cadmium manganese telluride (Cd2Mn3Te5) (space group R3m, No. 160) by r²SCAN+rVV10 (remark: the magnetic order is undecided) => maximum magnetic moment on an individual atom 4.43 μ_B, saturation magnetization 0.00 T, spin polarization ratio at the Fermi energy (absolute value) 0.0 %, energy of the lowest non-ferromagnetic order relative to the ferromagnetic state -95 meV per magnetic atom
lanthanum thorium iron antimonide (LaTh2FeSb6) (space group C2, No. 5) by r²SCAN => maximum magnetic moment on an individual atom 2.74 μ_B, energy of the lowest non-ferromagnetic order relative to the ferromagnetic state -128 meV per magnetic atom
nickel scandium fluoride (NiScF6) (space group C2, No. 5) by r²SCAN+U => maximum magnetic moment on an individual atom 0.92 μ_B, saturation magnetization 0.12 T, energy of the lowest non-ferromagnetic order relative to the ferromagnetic state 1 meV per magnetic atom
sodium manganese oxide (NaMn2O4) (space group Pmma, No. 51) by r²SCAN+U => maximum magnetic moment on an individual atom 3.34 μ_B, saturation magnetization 0.00 T, energy of the lowest non-ferromagnetic order relative to the ferromagnetic state -22 meV per magnetic atom
CuMgF4 (space group P21/c) by r²SCAN (remark: the magnetic order is undecided) => maximum magnetic moment on an individual atom 0.78 μ_B, saturation magnetization 0.18 T, energy of the lowest non-ferromagnetic order relative to the ferromagnetic state 0.0 meV per magnetic atom
barium calcium manganese oxide (Ba2Ca2Mn3O9) (space group Imm2, No. 44) by r²SCAN => maximum magnetic moment on an individual atom 3.96 μ_B, saturation magnetization 0.00 T, energy of the lowest non-ferromagnetic order relative to the ferromagnetic state -139.9 meV per magnetic atom
sodium nickel manganese oxide (NaNiMnO4) (space group R-3m, No. 166) by r²SCAN => maximum magnetic moment on an individual atom 2.73 μ_B, saturation magnetization 0.00 T, spin polarization ratio at the Fermi energy (absolute value) 0.0 %
intermetallic LuNi4Bi (space group F-43m, No. 216) by r²SCAN => maximum magnetic moment on an individual atom 0.48 μ_B, saturation magnetization 0.23 T, spin polarization ratio at the Fermi energy (absolute value) 24 %, energy of the lowest non-ferromagnetic order relative to the ferromagnetic state 5 meV per magnetic atom
cesium copper chromium fluoride (CsCuCrF6) (space group P4_1, No. 76) by r²SCAN (remark: the magnetic order is undecided) => maximum magnetic moment on an individual atom 2.36 μ_B, saturation magnetization 0.00 T, energy of the lowest non-ferromagnetic order relative to the ferromagnetic state -11 meV per magnetic atom
CrLi2S2Cl (space group R-3m, No. 166) by r²SCAN => maximum magnetic moment on an individual atom 2.79 μ_B, saturation magnetization 0.36 T, energy of the lowest non-ferromagnetic order relative to the ferromagnetic state 0.0 meV per magnetic atom
calcium manganese iron oxide (Ca2MnFeO5) (space group Pnma, No. 62) by r²SCAN+U => maximum magnetic moment on an individual atom 3.67 μ_B, saturation magnetization 0.00 T, energy of the lowest non-ferromagnetic order relative to the ferromagnetic state -115 meV per magnetic atom
Fe2O3 (diiron trioxide) (space group C2/m, No. 12) by HSE06 => maximum magnetic moment on an individual atom 3.96 μ_B, saturation magnetization 0.00 T, energy of the lowest non-ferromagnetic order relative to the ferromagnetic state -245 meV per magnetic atom; vs experimental value: Fe2O3 (maghemite): saturation magnetisation 0.54 T; Fe2O3 (α, corundum, R-3c): ordered moment 5 μB (for Fe)
sodium lanthanum titanium oxide (Na2LaTiO4) (space group P2/c, No. 13) by r²SCAN => maximum magnetic moment on an individual atom 0.63 μ_B, saturation magnetization 0.00 T
FeSBr (space group Pca2_1, No. 29) by r²SCAN+rVV10 => maximum magnetic moment on an individual atom 3.50 μ_B, saturation magnetization 0.00 T, energy of the lowest non-ferromagnetic order relative to the ferromagnetic state -362 meV per magnetic atom
Mn2NaAsTe (space group P3m1, No. 156) by r²SCAN+rVV10 => maximum magnetic moment on an individual atom 4.18 μ_B, saturation magnetization 0.00 T, energy of the lowest non-ferromagnetic order relative to the ferromagnetic state -269 meV per magnetic atom
CoF3 (cobaltic fluoride) (space group Pnma, No. 62) by r²SCAN+U => maximum magnetic moment on an individual atom 3.10 μ_B, saturation magnetization 0.00 T, energy of the lowest non-ferromagnetic order relative to the ferromagnetic state -138 meV per magnetic atom; vs experimental value: CoF3 (rhombohedral VF3 type, R-3c): ordered moment 4.4 μB (for Co, neutron diffraction)
UNiGe (space group Imm2) by r²SCAN => maximum magnetic moment on an individual atom 2.17 μ_B, saturation magnetization 0.00 T, spin polarization ratio at the Fermi energy (absolute value) 0.0 %, energy of the lowest non-ferromagnetic order relative to the ferromagnetic state -66.4 meV per magnetic atom
bismuth osmium technetium oxide (BiOsTcO6) (space group P-31c, No. 163) by r²SCAN => maximum magnetic moment on an individual atom 1.60 μ_B, saturation magnetization 0.00 T
intermetallic Sr8YNi (space group R-3m, No. 166) by r²SCAN => maximum magnetic moment on an individual atom 0.08 μ_B, saturation magnetization 0.00 T, spin polarization ratio at the Fermi energy (absolute value) 2 %, energy of the lowest non-ferromagnetic order relative to the ferromagnetic state 274 meV per magnetic atom
lanthanum copper gallium oxide (LaCu3Ga4O12) (space group C2/m, No. 12) by r²SCAN => maximum magnetic moment on an individual atom 0.98 μ_B, saturation magnetization 0.00 T, energy of the lowest non-ferromagnetic order relative to the ferromagnetic state -10 meV per magnetic atom
cesium iron chloride (Cs3Fe2Cl9) (space group P-3m1, No. 164) by r²SCAN+rVV10 => maximum magnetic moment on an individual atom 3.88 μ_B, saturation magnetization 0.00 T, energy of the lowest non-ferromagnetic order relative to the ferromagnetic state -80 meV per magnetic atom; vs experimental value: Cs3Fe2Cl9 (hexagonal, P63/mmc): ordered moment 4.23 μB (for Fe, 1.6 K, powder neutron diffraction)
potassium magnesium chromium fluoride (K2MgCrF6) (space group P4_2/mmc, No. 131) by r²SCAN+U => maximum magnetic moment on an individual atom 3.14 μ_B, saturation magnetization 0.34 T, energy of the lowest non-ferromagnetic order relative to the ferromagnetic state 3 meV per magnetic atom
K2ReI6 (dipotassium hexaiodorhenate) (space group Fm-3m, No. 225) by r²SCAN => maximum magnetic moment on an individual atom 2.13 μ_B, saturation magnetization 0.00 T, energy of the lowest non-ferromagnetic order relative to the ferromagnetic state -19 meV per magnetic atom
rubidium copper iron chloride (Rb2CuFeCl6) (space group I4/mmm, No. 139) by r²SCANh => maximum magnetic moment on an individual atom 3.99 μ_B, saturation magnetization 0.00 T, energy of the lowest non-ferromagnetic order relative to the ferromagnetic state -56 meV per magnetic atom